trigonal ZnCd3S3Te (space group P3m1, No. 156) | SCAN+rVV10 (remark: doubtful: it includes the strain energy of another functional's geometry) | formation energy per atom: -0.66 eV/atom
monoclinic Ga2ScZr6N3 (space group C2/m, No. 12) | optB86b-vdW | average DOS within approximately ±0.4 eV of the Fermi level: 0.770 states/eV per atom
tetragonal Al2InP2As (space group I-4m2, No. 119) | GFN1-xTB (tight binding) | lowest optical phonon frequency at Γ (imaginary shown as negative): 58.90 cm-1
trigonal Hf3S3Se2Te (space group P3m1, No. 156), (0001) plane strained biaxially by +2.25% | r²SCAN+D3(BJ) (remark: without LO-TO splitting) | ω_max(Γ): 304 cm-1
monoclinic Ga5P4Sb (space group Cm, No. 8) | r²SCAN+D3(BJ) | formation energy per atom: -0.42 eV/atom
tetragonal Cu2AgNi (space group I-4m2, No. 119) | DFT (PBEsol) | elastic stiffness coefficient c13: 148.2 GPa | elastic stiffness coefficient c33: 203.5 GPa | elastic stiffness coefficient c44: 80.09 GPa | ħω_p (directional average): 6.130 eV | in-plane Drude plasma frequency: 6.050 eV | free-carrier plasma energy in the c direction: 6.288 eV
HfSnS2Te2 (space group P3m1), +1% uniaxial strain along [11-20] | r²SCAN+D3(BJ) | lowest optical phonon frequency at Γ (imaginary shown as negative): 16.09 cm-1
trigonal Al3AsSb2 (space group P3m1, No. 156) | PET-OMAD-S (machine-learned potential) | incompressibility: 54 GPa
GaAlB2N4 (space group Amm2) | DFT (PBEsol) | static k value: 10.5
rhombohedral BiSrBaSbO6 (space group R3, No. 146) | SCAN | formation energy per atom: -2.26 eV/atom
PbTe2 (space group Pnnm) | DFT (PBEsol) | mean atomic volume: 37.7 Å^3/atom
CsRb2KS2 (space group P-4m2) | TPSS | theoretical direct gap Eg,dir: 2.478 eV
tetragonal RuWVTa (space group P4mm, No. 99), uniaxially strained by -3% along [110] | hybrid DFT (HSE06) (remark: without LO-TO splitting) | ω_max(Γ): 322 cm-1
MnSn2 (space group I4/mcm) | MACE-MPA-0 (machine-learned potential) | mean atomic volume: 20.2 Å^3/atom [experiment: volume = 19.94 Å³/atom (157 K, diffraction)]
orthorhombic CrV5 (space group Cmmm, No. 65) | hybrid DFT (HSE06) (remark: doubtful: it relaxed to a cell whose proportions differ from the given one's by over 8%) | mean atomic volume: 12.7 Å^3/atom
trigonal KGeO6I (space group P312, No. 149) | hybrid DFT (HSE06) | theoretical direct gap Eg,dir: 4.900 eV | isotropic shear modulus μ (Hill approximation): 32.69 GPa | modulus of elasticity (Hill average): 83.63 GPa | elastic stiffness coefficient c11: 207.3 GPa | elastic stiffness coefficient c12: 90.25 GPa | elastic stiffness coefficient c13: 17.81 GPa
hexagonal La2O3 (space group P-3m1, No. 164) | DFT (r2SCAN) | a: 3.935 Å | unit-cell edge length c: 6.126 Å | theoretical density: 6.584 g/cm3 | avg. NN distance rNN: 2.438 Å | mean nearest-neighbour (NN) distance of lanthanum for a coordination number of 7: 2.533 Å [experiment: a = 3.93, c = 6.11 Å (La2O3 type (D5_2)), density = 6.51 g/cm³ (approximate)]
orthorhombic PdIrCa (space group Imma, No. 74) | DFT (PBEsol) | incompressibility: 145 GPa
Cs5H3F2 (space group C2/m), +1.2% biaxial strain in the (001) plane | DFT (r2SCAN) | a: 14.70 Å | lattice constant b: 4.433 Å | unit-cell edge length c: 10.70 Å | theoretical density: 3.870 g/cm3 | avg. NN distance rNN: 3.063 Å | shortest Cs nearest-neighbour distance: 3.028 Å
Cd2HgZnSe4 (space group Pmm2) | DFT (r2SCAN) | mean atomic volume: 27.3 Å^3/atom
GaN (space group Cmc21) | DFT (r2SCAN) | theoretical density: 6.080 g/cm3 | avg. NN distance rNN: 1.949 Å | mean nearest-neighbour (NN) distance of gallium for a coordination number of 4: 1.951 Å [experiment: GaN (wurtzite, P63mc): density = 6.1 g/cm³ (300 K)]
VMnAl2 (space group Imm2) | HISS | mean atomic volume: 12.5 Å^3/atom
Cs3AgTe (space group P63/m) | DFT (r2SCAN) | formation energy per atom: -0.71 eV/atom
rhombohedral Mo2VTi2 (space group R-3m, No. 166) | SCAN+rVV10 | mean atomic volume: 15.2 Å^3/atom
YPd2Al (space group P63/mmc), at 9 GPa | DFT (PBEsol) (remark: without LO-TO splitting) | ω_max(Γ): 327 cm-1
hcp Co (space group P6_3/mmc, No. 194), uniaxially strained by +2% along [1-100] | HSEsol (remark: doubtful: the cells may differ in a second way, such as a distortion that only some of them made, so their differences needn't come from the stated change) | mean atomic volume: 11.4 Å^3/atom [experiment: unstrained Co (P63/mmc): volume = 11.08 Å³/atom (diffraction)]
rhombohedral Cd4SSe2Te (space group R3m, No. 160) | DFT (PBEsol) (remark: without LO-TO splitting) | ω_max(Γ): 271 cm-1
α-V2O5 (space group Pmmn, No. 59) | DFT (PBEsol) (remark: without LO-TO splitting) | ω_max(Γ): 1032 cm-1 [experiment: highest zone-centre phonon = 996 cm⁻¹ (layered V2O5 (PDF 41-1426), powder, operando Raman spectroscopy)]
orthorhombic Ti2Mg2SrO7 (space group Imm2, No. 44), uniaxially strained by -2% along [100] | DFT (PBEsol) | static k value: 116.5
trigonal Ga2In2P3As (space group P3m1, No. 156) | DFT (r2SCAN) | theoretical density: 4.721 g/cm3 | avg. NN distance rNN: 2.426 Å | a: 4.042 Å | unit-cell edge length c: 13.35 Å | avg. NN distance at the P site (4 neighbors): 2.476 Å
Cd2Zn2Se3Te (space group Pm), +2.25% shear strain between [001] and [010] | hybrid DFT (HSE06) | avg. NN distance rNN: 2.538 Å | shortest Zn nearest-neighbour distance: 2.466 Å | d_max from Zn to its first coordination shell: 2.688 Å
cubic SnLa3O (space group Pm-3m, No. 221), (001) plane strained biaxially by +0.8% | DFT (PBEsol) | average DOS within approximately ±0.2 eV of the Fermi level: 0.975 states/eV per atom | energy relative to the unstrained structure: 1.540 meV/atom | direction-averaged in-plane stress σip (positive for tension): 1.215 GPa